According to r2SCAN+rVV10, In2LaSr2Sb4 (C2/m) has a bulk modulus of 34 GPa.

According to DFT (r2SCAN), FeMo4V5 (P4/mmm) has a states at the Fermi level of 0.55 per eV per atom.

At the r2SCAN+rVV10 level, NpY3K4Se8 (R-3m) shows a nearest neighbours (Y–Se) of 2.88 Å, a nearest neighbours (Np–Se) of 2.94 Å and a nearest neighbours (K–Se) of 3.24 Å.

At the hybrid DFT (HSE06) level, Na2TiV2Se6 (P-1) shows a calculated band gap of 0.7 eV.

At the DFT (r2SCAN) level, Zn4IrNi3 (Pmmm) shows an absorption of a small sphere in water (400 to 700 nm) of 22 μm²/μm³ and an absorption of a small sphere in water (700 to 1350 nm) of 5.1 μm²/μm³.

At the r2SCAN+rVV10 level, Ba6AsSe2Cl3 (C2/m) shows an energy of formation of -2.2 eV/atom.

At the r2SCAN shifted to the HSE06 gap level, Sc3PrS6 (P2_1/m) shows a refractive index at 589 nm (at 25° from a) of 2.95, a refractive index at 589 nm (along b) of 3.04 and a refractive index at 589 nm (at 44° from c) of 3.06.

At the r2SCAN+rVV10 level, C10H12N2NiO6S2 (P-1) shows a volume of 9 Å³/atom. Measurements on it find a volume of 10.11 Å³/atom (296 K, diffraction).

According to DFT (r2SCAN), Cu2Ag5F12 (C2/m) has an elastic constant (C44) of 10.6 GPa, an elastic constant (C55) of 11.1 GPa, an elastic constant (C66) of 22.0 GPa, an elastic constant (C15) of 11.0 GPa, an elastic constant (C25) of 3.6 GPa and an elastic constant (C35) of 0.3 GPa.

At the DFT (r2SCAN) level, ZnPtRhV (P4mm) shows a resistivity times mean free path along worst axis of 25.6 ×10⁻¹⁶ Ω m².

According to DFT (r2SCAN), TcRe3 (P6_3/mmc) has a unscreened plasma energy of free electrons of 7.40 eV, a least unscreened plasma energy over polarisations of 6.88 eV, a sunlight absorbed by an opaque piece of 33 %, a daylight through a 10 nm film of 16 %, a width of hyperbolic range of 0.00 eV and a mean interband ε2 from 800 to 2500 nm of 41.

At the DFT (r2SCAN) level, NaSbBr2F4 (P4_2/m) shows a mean Bader charge (Na) of 0.92 e, a mean Bader charge (Sb) of 2.90 e, a mean Bader charge (Br) of -0.43 e and a mean Bader charge (F) of -0.74 e.